Calculated properties

With rSCAN, we obtain for hexagonal WMoSe₂Te₂ (No. 187) (+1.5% biaxial strain in the (0001) plane) (remark: doubtful: the gap is so narrow that the bands may be inverted) a CBM effective mass of 0.63 m0. With r2SCAN meta-GGA, we obtain for hexagonal PtPb (No. 194) (remark: without LO-TO splitting) a highest-frequency Γ mode without LO–TO splitting of 162 cm⁻¹. Experiment gives TiH2 (Fm-3m) a volume of 7.25 Å³/atom (diffraction). Calculations on fluorite-type titanium hydride with CHGNet 0.3.0 (machine-learned potential) yield a volume per atom of 7.2 Å^3/atom. With r2SCAN meta-GGA, we obtain for trigonal ZrSn₂S₆ (No. 164) a direction-averaged hole mass mh (harmonic mean) of 0.894 m0. Calculations on trigonal GaAlN₂ (No. 156) (-2.4% biaxial strain in the (0001) plane) with revPBE yield an energy difference ΔE with respect to the unstrained lattice of 18.82 meV atom⁻¹ and a mean in-plane stress (negative in compression) of -10.84 GPa. Measurements on unstrained ZrSiS (tetragonal PbFCl-type, P4/nmm) find a highest zone-centre phonon of 347 cm⁻¹ (single crystal, 300 K, Raman spectroscopy). With MACE-MPA-0+D3(BJ) (machine-learned potential), we obtain for tetragonal zirconium silicon sulfide (ZrSiS) (No. 129) (+2.4% biaxial strain in the (001) plane) (remark: without LO-TO splitting) a highest-frequency Γ mode without LO–TO splitting of 338 cm⁻¹. With PET-OMat-S (machine-learned potential), we obtain for monoclinic Ga₄PAs₃ (No. 7) a volume per atom of 23.0 Å^3/atom. As measured, CuAlO2 (delafossite, R-3m) has a highest zone-centre phonon of 767 cm⁻¹ (powder, Raman spectroscopy). Calculations on trigonal copper aluminum oxide (CuAlO₂) (No. 156) with DFT (PBE) (remark: without LO-TO splitting) yield a highest-frequency Γ mode without LO–TO splitting of 785 cm⁻¹. Calculations on trigonal Y₂InN₃ (No. 164) with PBE+D3(BJ)-ATM yield a low-frequency dielectric constant of 43.3. Calculations on trigonal GePb₂C₂Sn (No. 156) with DFT (PBE) yield a N(E) within ~0.2 eV of EF of 0.444 states/eV per atom. With revTPSS, we obtain for trigonal MgCd₂O₃ (No. 156) (remark: doubtful: the gap is so narrow that the bands may be inverted) a CBM effective mass of 0.08 m0. Calculations on orthorhombic Mg₃Cu₅ (No. 21) with SCAN yield a N(E) within ~0.2 eV of EF of 0.303 states/eV per atom.